Computed values

## MgHgS2 (R3m), at 3 GPa
HSE06 results
theoretical minimum direct band gap: 1.769 eV

## indium sulfide InS (R3̄m), -1% biaxial strain in the (0001) plane
r2SCAN+D3(BJ) results
theoretical minimum direct band gap: 1.397 eV
experimental value: unstrained InS (orthorhombic, Pnnm): smallest direct gap = 2.58 eV (single crystal, 10 K, optical absorption)